Simulation summary

Q: What does DFT-r2SCAN give for LaLuO₃ in R3c, rhombohedral?
A: The formation energy is -3.76 eV per atom.

Q: What does r2SCAN+rVV10 give for Hf₂Si₃Te in Cmcm, orthorhombic?
A: The volume is 19.1 Å³ per atom.

Q: What does NEVPT2 give for MgV₂O₆ in C2/m, monoclinic?
A: The energy of Ni²⁺'s ³T2 band is 0.90 eV, the energy of Ni²⁺'s ³T1(F) band is 1.57 eV and the energy of Ni²⁺'s ³T1(P) band is 3.22 eV.

Q: What does r2SCAN+rVV10 give for CsRb₃MgBr₆ in R-3c, rhombohedral?
A: The energy above competing phases is 21 meV/atom.

Task: estimate the r2SCAN+U result for ordered Sr₀.₇₅Ca₂.₂₅N₂ in R-3, rhombohedral.
Answer: net magnetic moment 0.00 μB per atom

Q: What does r2SCAN+rVV10 give for the (001) surface of Cr₂Sn₃O₈(P₂O₇)₂ in P-1, triclinic?
A: The semilocal ionisation energy is 8.91 eV and the semilocal electron affinity is 6.25 eV.

Q: What does DFT-HSE06 give for CsCu₂PaS₄ in C2/m, monoclinic?
A: The formation energy is -1.32 eV per atom.

Q: What does r2SCAN+U+rVV10 give for Cu₂SO₄ in I4₁/amd, tetragonal?
A: The volume is 10.3 Å³ per atom.

Q: What does a learned potential, on slabs that it relaxed and DFT didn't give for K₂Y₄C₆Te₅ in P-3m1, trigonal?
A: The mean surface energy of the equilibrium shape, from slabs that a learned potential relaxed and DFT didn't is 0.62 J/m², the share of the equilibrium shape on its main form of face, from slabs that a learned potential relaxed and DFT didn't is 58 %, the flatness of the equilibrium shape, from slabs that a learned potential relaxed and DFT didn't is 2.8, the elongation of the equilibrium shape, from slabs that a learned potential relaxed and DFT didn't is 1 and the sphericity of the equilibrium shape, from slabs that a learned potential relaxed and DFT didn't is 0.74.

Q: What does r2SCAN+rVV10 give for SrZnTe₂ in Pnma, orthorhombic?
A: The volume is 31.7 Å³ per atom.

Task: estimate the DFT-r2SCAN result for Ca₃As₂ in Fddd, orthorhombic (spin-restricted).
Answer: formation energy -1.23 eV per atom

Q: What does r2SCAN+rVV10 give for NaScMg₂Hf₂ in P-6m2, hexagonal?
A: The volume is 23.8 Å³ per atom.

Task: estimate the DFT-HSE06 result for Ti₇Ge₁₆WO₄₈ in P1, triclinic (remark: the magnetic order is undecided).
Answer: net magnetic moment 0.03 μB per atom

Task: estimate the r2SCAN+rVV10 result for the (100) surface of Te₂S in C2, monoclinic.
Answer: ionization potential 4.95 eV

Task: estimate the DFT-r2SCAN result for Mg₄Ta₆Mo₆InGeC₉ in P1, triclinic.
Answer: density 9.15 g/cm³, cohesive energy 6.42 eV/atom and states at Fermi level 0.37 per eV per atom

Q: What does r2SCAN+rVV10 give for hexagonal BN?
A: The volume is 8.8 Å³ per atom.
In experiments on BN (P63/mmc), the volume is 9.04 Å³/atom (diffraction).